1. tetragonal CuPtCo₅ in #107: PBEsol density 11.58 g/cm3, mean nearest-neighbor separation 2.454 Å, cell length a 2.573 Å, unit-cell parameter c 23.97 Å, average Pt-site bond length (12 nearest neighbors) 2.606 Å
2. monoclinic GaKGeO₄ in #5: r2SCAN density 3.578 g/cm3, mean nearest-neighbor separation 1.891 Å, cell length a 7.770 Å, unit-cell parameter b 22.59 Å, unit-cell parameter c 5.497 Å, β (conventional cell) 134.9 degrees
3. cubic VNaBr₆ in #216: HSE06 density 3.424 g/cm3, mean nearest-neighbor separation 2.566 Å, cell length a 10.24 Å, average Na-site bond length (12 nearest neighbors) 3.623 Å
4. La3Mg4Sc in P4/mmm: PBEsol density 4.155 g/cm3, mean nearest-neighbor separation 3.278 Å, cell length a 3.790 Å, average Sc-site bond length (8 nearest neighbors) 3.131 Å
5. V8CrMo3 in C2/m: PBEsol density 7.738 g/cm3, mean nearest-neighbor separation 2.529 Å, cell length a 8.640 Å, unit-cell parameter b 5.989 Å, unit-cell parameter c 6.559 Å, β (conventional cell) 109.1 degrees
6. L10 CoPt in P4/mmm: PBEsol density 16.32 g/cm3, mean nearest-neighbor separation 2.623 Å, cell length a 2.656 Å, unit-cell parameter c 3.664 Å, average Co-site bond length (12 nearest neighbors) 2.634 Å [measured: a = 2.691, c = 3.684 Å (diffraction); CoPt (phase not stated): density = 15.7 g/cm³ (X-ray density)]
7. tetragonal Fe₄GdBaO₇ in #82: PBEsol density 5.932 g/cm3, mean nearest-neighbor separation 2.016 Å, cell length a 6.218 Å, unit-cell parameter c 9.121 Å, average Gd-site bond length (6 nearest neighbors) 2.271 Å
8. tetragonal Ga₂Co₂Ce in #139: PBEsol density 8.320 g/cm3, mean nearest-neighbor separation 2.489 Å, cell length a 4.047 Å, unit-cell parameter c 9.686 Å, average Co-site bond length (4 nearest neighbors) 2.328 Å
9. monoclinic ZrTiO₄ in #12: r2SCAN density 4.206 g/cm3, mean nearest-neighbor separation 1.914 Å, cell length a 12.70 Å, unit-cell parameter b 3.864 Å, unit-cell parameter c 6.816 Å, β (conventional cell) 106.5 degrees [measured: ZrTiO4 (orthorhombic, Pbcn): density = 5.15 g/cm³ (theoretical density from unit cell)]
10. tetragonal SnZnAg₂S₄ in #111, 33% unlike-species pairs, P4̄2m ordering: r2SCAN density 4.664 g/cm3, mean nearest-neighbor separation 2.395 Å, cell length a 5.945 Å, unit-cell parameter c 10.64 Å [measured: SnZnAg2S4 (pirquitasite, I-4): density = 4.822 g/cm³ (calculated from X-ray cell, X-ray diffraction)]
11. In2PdHg2Cl8 in C2/m: r2SCAN+rVV10 density 5.006 g/cm3, mean nearest-neighbor separation 2.447 Å, cell length a 11.28 Å, unit-cell parameter b 6.626 Å, unit-cell parameter c 9.566 Å, β (conventional cell) 108.7 degrees
12. CuClI in P1, P1 order with 62% unlike pairs: PBEsol density 4.633 g/cm3, mean nearest-neighbor separation 2.361 Å
13. rhombohedral CdBaPCl in #160: r2SCAN density 4.356 g/cm3, mean nearest-neighbor separation 2.843 Å, cell length a 4.431 Å, unit-cell parameter c 21.26 Å, average Cd-site bond length (6 nearest neighbors) 3.148 Å
14. rhombohedral Al₆BSb₇ in #160: r2SCAN density 4.338 g/cm3, mean nearest-neighbor separation 2.592 Å, cell length a 4.288 Å, unit-cell parameter c 73.90 Å, average distance from the Sb site to its first coordination shell 2.630 Å
15. monoclinic SrAs in #12: r2SCAN density 4.006 g/cm3, mean nearest-neighbor separation 2.855 Å, cell length a 15.65 Å, unit-cell parameter b 4.590 Å, unit-cell parameter c 7.637 Å, β (conventional cell) 100.8 degrees
16. tetragonal Ni₈W in #139: r2SCAN density 11.03 g/cm3, mean nearest-neighbor separation 2.480 Å, cell length a 7.463 Å, unit-cell parameter c 3.533 Å, average Ni-site bond length (12 nearest neighbors) 2.490 Å